Simulation summary

crystal; space group; theory; result; lab value
FeThI5Br; Cc, No. 9; r²SCAN+U; "density 4.88 g/cm³; energy above competing phases 20 meV/atom"; -
TlAgHgTeSe; Pnma, No. 62; HSE; theoretical least direct gap 1.12 eV; -
TiCo2Zn; Fm-3m, No. 225; r²SCAN; "largest atomic moment 1.15 μB; magnetisation 0.00 T; size of the spin polarisation at Fermi level 0.0 %; lead of parallel spins over the best other order -40 meV per magnetic atom"; -
ScAuSi; F-43m; r²SCAN+rVV10; theoretical least direct gap 1.74 eV; -
FeI3; P6_3/mcm, No. 193; r²SCAN+rVV10; "largest atomic moment 3.78 μB; magnetisation 0.00 T; lead of parallel spins over the best other order -40.6 meV per magnetic atom"; -
TiW2B6; P6_3/mmc, No. 194; GGA-PBE; volume 8.7 Å³/atom; -
BaMnFeAs2; I-4m2, No. 119; GGA-PBEsol; formation energy -0.58 eV/atom; -
delta-Al(OH)3; -; r²SCAN; "density 2.77 g/cm³; energy above competing phases -6 meV/atom; cohesive energy 4.61 eV/atom"; "Al(OH)3 (P21/c): cohesive energy = 716.42 kcal/mol (enthalpy of atomisation at 298.15 K); Al(OH)3 (gibbsite, P21/c): density = 2.4 g/cm³ (specific gravity)"
PbTi(AsO4)2; C2/m, No. 12; r²SCAN; "density 5.26 g/cm³; energy above competing phases 6 meV/atom; cohesive energy 4.87 eV/atom"; -
Rb2CrP2; C2/m, No. 12; r²SCAN+rVV10; magnetic moment 0.00 μB/atom; -
Al2Se3; P61; HSEsol; volume 24.6 Å³/atom; Al2Se3 (Cc): volume = 24.63 Å³/atom (diffraction)
Rb3Ba2BiI4; P6_3/mmc, No. 194; r²SCAN; volume 49.8 Å³/atom; -